DFT results

Q: What does GGA-PBEsol give for AlCu4Pt2 in C2/m?
A: The volume per atom is 12.9 Å³ per atom.

Q: What does PET-OMat-S (machine-learned potential) give for ScSb in Pm-3m?
A: The volume per atom is 23.8 Å³ per atom.
Measurements on ScSb (Fm-3m) find a volume of 25.14 Å³/atom (diffraction).

Q: What does r²SCAN give for ordered In0.25Al0.75As0.5P0.5 in P3m1 (uniaxial strain ε = -1% along [11-20])?
A: The volume per atom is 22.8 Å³ per atom.

Q: What does PET-OMat-S+D3(BJ) (machine-learned potential) give for W2Mo2S5Te3 in P3m1 (-0.8% uniaxial strain along [11-20])?
A: The volume per atom is 19.6 Å³ per atom.

Q: What does HSE give for Pt3Mn4 in R3 (remark: not the ground state)?
A: The volume per atom is 16.1 Å³ per atom.

Q: What does HSE give for Mg4Zn4S7Se in P3m1 (+1.5% biaxial strain in the (10-10) plane)?
A: The volume per atom is 22.1 Å³ per atom.

Q: What does PET-OMat-S+D3(BJ) (machine-learned potential) give for GaAgSe2 in Ibam?
A: The volume per atom is 22.2 Å³ per atom.
When GaAgSe2 (I-42d) is measured, the volume is 24.26 Å³/atom (diffraction).

Q: What does r2SCANh give for ordered Hg0.75Zn0.25Se0.5Te0.5 in Pmm2?
A: The volume per atom is 30.3 Å³ per atom.

Q: What does optB88-vdW give for In2SSe2 in Cc?
A: The volume per atom is 29.4 Å³ per atom.

Task: estimate the GGA-PBEsol result for RhThAs in F-43m.
Answer: volume per atom 22.3 Å³ per atom

Task: estimate the r²SCAN result for ZrCdN2 in P3m1.
Answer: volume per atom 13.9 Å³ per atom

Task: estimate the HSE result for SnY2Te4 in Cm (pressurized to 2 GPa).
Answer: volume per atom 33.1 Å³ per atom

Task: estimate the PET-OMAD-S (machine-learned potential) result for BiAgS in P1.
Answer: volume per atom 24.8 Å³ per atom

Q: What does HSE give for ordered TiFeRhIn0.5Al0.5 in P-4m2?
A: The volume per atom is 13.7 Å³ per atom.

Task: estimate the r²SCAN result for CuLi2SbS4 in Pc.
Answer: volume per atom 21.0 Å³ per atom

Task: estimate the GGA-PBEsol result for CoV in P4/nmm.
Answer: volume per atom 11.5 Å³ per atom

Task: estimate the MACE-MPA-0 (machine-learned potential) result for Cu2AgNi in P2/m.
Answer: volume per atom 13.3 Å³ per atom

Q: What does GGA-PBEsol give for SnCo in C2/m?
A: The volume per atom is 15.9 Å³ per atom.

Task: estimate the r2SCAN+D4 result for CH7N7O4 in Pc (biaxially strained by +1.2% in the (001) plane).
Answer: volume per atom 9.1 Å³ per atom
When unstrained CH7N7O4 (Pc) is measured, the volume is 9.59 Å³/atom (293 K, diffraction).

Task: estimate the GGA-PBEsol result for HgMg5Se4Te2 in P3m1.
Answer: volume per atom 28.8 Å³ per atom

Q: What does Stillinger-Weber (force field) give for wurtzite ZnS in P63mc (+1.5% biaxial strain in the (11-20) plane)?
A: The volume per atom is 20.0 Å³ per atom.
In the lab, unstrained ZnS (P63mc) shows a volume of 19.81 Å³/atom (diffraction).

Q: What does HSE give for ordered In0.6Al0.4P0.6As0.4 in R3m?
A: The volume per atom is 24.5 Å³ per atom.

Q: What does HSE give for GaBPAs in R3m?
A: The volume per atom is 16.9 Å³ per atom.

Q: What does BEEF-vdW give for InPt6Fe in P4/mmm?
A: The volume per atom is 16.1 Å³ per atom.

Task: estimate the LDA result for In2AuNi3 in P6/mmm (biaxially strained by -0.8% in the (0001) plane).
Answer: volume per atom 15.7 Å³ per atom

Q: What does GGA-PBEsol give for Ga3Rh2Ru in P4/mmm?
A: The volume per atom is 13.5 Å³ per atom.

Q: What does GGA-PBEsol give for ordered PbSnS1.5Se0.5 in R-3m?
A: The volume per atom is 25.3 Å³ per atom.

Task: estimate the SG4 result for ZrMo4 in I4/m.
Answer: volume per atom 16.3 Å³ per atom

Task: estimate the r2SCAN+rVV10 result for BP in P63/mmc (+0.75% biaxial strain in the (0001) plane).
Answer: volume per atom 17.8 Å³ per atom
In experiments on unstrained BP (F-43m), the volume is 11.68 Å³/atom (diffraction).

Task: estimate the GGA-PBEsol result for ordered Cd0.6Hg0.4S0.2Se0.8 in R3m.
Answer: volume per atom 27.8 Å³ per atom

Task: estimate the r2SCAN+D3(BJ) result for Sn2PtS3Se3 in P3m1 (+1.6% biaxial strain in the (0001) plane).
Answer: volume per atom 23.3 Å³ per atom

Q: What does r2SCAN+rVV10 give for PbSnAs2 in R3m?
A: The volume per atom is 25.0 Å³ per atom.